Simulation summary

Crystal	Symmetry	Case	Functional	Mean atomic volume [Å3/atom]	measured
CoTiSi	#189	-	MACE-MPA-0 (machine-learned potential)	12.9	-
GeZrO₄	#115	-	PBE	11.0	GeZrO4 (I41/a): volume = 10.41 Å³/atom (diffraction)
hexagonal-diamond Ge	P63/mmc	+2.4% biaxial strain in the (0001) plane	PET-MAD-S 1.6 (machine-learned potential)	24.0	unstrained Ge (Fd-3m): volume = 22.64 Å³/atom (298 K, diffraction)
TaYSe₄	#187	-	r2SCAN+D3(BJ)	24.8	-